Computed values

| Crystal | Space group | System | Theory | Remark | Result | experiment |
|---|---|---|---|---|---|---|
| Pd₄B(100) | No. 15 | - | RPBE | - | surface energy 1.08 J/m² | - |
| AgIn(001) | No. 62 | - | RPBE | - | surface energy 0.37 J/m² | - |
| CuAu-ordered GaAlAs2 | P-4m2 | - | QSGW | - | calculated band gap 2.34 eV | - |
| Zr₆NiGa₂ | No. 189 | - | DFT (r2SCAN) | - | D_calc 6.89 g/cm³; energy above the convex hull of competing phases 10 meV/atom; atomisation energy per atom 5.38 eV/atom; N(E_F) 1.07 per eV per atom | - |
| CaNi₂P₂ | No. 139 | - | r2SCAN+rVV10 | - | elongation of the equilibrium crystal shape 1; ECS flatness 1.27; average surface energy γ_avg of the Wulff particle 1.299 J/m²; 5 nm particle formation energy -0.796 eV/atom; particle sphericity from the Wulff construction 0.93 | - |
| CaNb₂O₆ | No. 60 | - | a hybrid's calculation of manganese's light (HSE06 ΔSCF on r2SCAN+U's structure, scaled to measurement) | - | Mn²⁺ photoluminescence (PL) energy 2.023 eV | - |
| Zn₂SnSiN₄(010) | No. 7 | - | DFT (r2SCAN) | - | surface energy 1.84 J/m² | - |
| BaSiO₃ | No. 166 | Pd replacing Si | r2SCAN, against HSE06's band edges | - | E_A − E_V 1.96 eV; min(E_T − E_V, E_C − E_T) for the deepest defect level 2.44 eV | - |
| Mg₂HgZnS₄ | No. 82 | - | DFT (r2SCAN) | - | magnetic moment per atom 0.00 μB/atom | - |
| ordered In₀.₉₃₇₅Al₀.₀₆₂₅Sb(021) | No. 8 | - | r2SCAN+rVV10 | - | surface energy 0.51 J/m² | - |
| V3S4 | P63/m | face: (0 0 1) | DFT-PBEsol | - | average surface energy γ_avg of the Wulff particle 0.85 J/m²; Wulff area ratio A_{hkl}/A_total for the dominant form 71 %; ECS flatness 1; elongation of the equilibrium crystal shape 1.05; particle sphericity from the Wulff construction 0.94; 5 nm particle formation energy -1.031 eV/atom | - |
| BiNb₃O₉ | No. 11 | - | hybrid DFT (HSE06) | - | magnetic moment per atom 0.00 μB/atom | - |
| Nd₃AgSiS₇ | No. 173 | - | hybrid DFT (HSE06) | 4f levels left out | calculated lowest direct bandgap 2.78 eV; calculated band gap including spin-orbit coupling 2.56 eV | - |
| CaPt₂Al₃ | No. 12 | - | DFT (r2SCAN) | - | ΔE_f -1.00 eV/atom | - |
| La₂(CN₂)NCl | No. 65 | - | r2SCAN+rVV10 | - | D_calc 4.84 g/cm³; energy above the convex hull of competing phases -94 meV/atom; atomisation energy per atom 6.20 eV/atom | - |
| V₆IrAl | No. 200 | - | DFT (r2SCAN) | - | ρ × λ 14.3 10⁻¹⁶ Ω m²; ρλ along the best axis 14.3 10⁻¹⁶ Ω m²; resistivity scaling figure of merit ρ_0 × λ (worst axis) 14.3 10⁻¹⁶ Ω m²; charge-current spin polarization P_j (majority spin positive) 0.00 % | - |
| SrIn2O4 | Pnma | - | r2SCAN+rVV10 | - | compression modulus 151 GPa | - |
| PbSnO₃ | No. 87 | - | a search for hops corrected in HSE06 (with a learned potential, which alone relaxed some or all structures) | - | E_m (Cu_i, lowest-barrier path, HSE06) 0.293 eV | - |
| MnCo₃B₄ | No. 6 | double counting: fixed, kelvin: 300 | r2SCAN+DMFT at 300 K with a fixed double counting | - | magnetic-ion character at the poorer band edge in DMFT, set to 0 if gapless or if a wide band determines the gap 0.00 % | - |
| Zr6CN5 | C2/m | - | DFT (r2SCAN) | - | compression modulus 255 GPa | - |
| NiGeTeO₆ | No. 102 | - | DFT (r2SCAN) | - | D_calc 6.40 g/cm³; energy above the convex hull of competing phases -6 meV/atom; atomisation energy per atom 4.45 eV/atom | - |
| Mn₂VSbO₆ | No. 14 | - | a search for hops corrected in HSE06 (with a learned potential, which alone relaxed some or all structures) | - | E_m (Cu_i, lowest-barrier path, HSE06) 0.699 eV | - |
| Ti₅Al₂C₂N(101̄1) | No. 166 | - | DFT (r2SCAN) | - | surface energy 2.23 J/m² | - |
| Nb2Mn3Ir | P63/mmc | - | DFT (r2SCAN) | - | minimum anti-site pair energy 0.47 eV | - |
| Sr₂Mg₇(112̄0) | No. 166 | - | DFT (r2SCAN) | - | surface energy 0.70 J/m² | - |
| Tb₃Cu₂Ge₄(001) | No. 12 | - | DFT (r2SCAN) | on (001), O next to Tb, H to Ge and Tb | r2SCAN E_act for H₂O_ads dissociation 0.45 eV; r2SCAN TS energy for H₂O dissociation relative to the gas-phase molecule and clean surface -0.535 eV | - |
| Ag₁₆HgCd₇Si₈S₃₂(311̄) | No. 8 | - | DFT (r2SCAN) | perhaps lowered by a distortion | surface energy 0.47 J/m² | - |
| Hf₅N₂(510) | No. 15 | - | DFT (r2SCAN) | - | r2SCAN E_ads(H₂O, molecular) -1.00 eV | - |
| USn3 | Pm-3m | - | DFT (r2SCAN) | - | D_calc 9.67 g/cm³; energy above the convex hull of competing phases -7 meV/atom; atomisation energy per atom 4.06 eV/atom; N(E_F) 0.75 per eV per atom | density = 10 g/cm³ (X-ray diffraction) |
| Y₂Te₅O₁₃ | No. 2 | - | r2SCAN, without spin-orbit coupling, over all directions | - | electron band mass 2.07 m_e | - |
| Sr₂NiWO₆(100) | No. 87 | - | r2SCAN+U | - | surface energy 1.16 J/m² | - |
| chalcopyrite CuGaTe2 | I-42d | temperature: 300, doping: 20 | scattering in proportion to the density of states in r2SCAN with spin-orbit coupling | - | n-type Seebeck coefficient S (n = 10²⁰ cm⁻³, T = 300 K, scattering rate ∝ DOS) 5 μV/K; p-type Seebeck coefficient S (10²⁰ cm⁻³, 300 K, DOS-proportional scattering) 47 μV/K | - |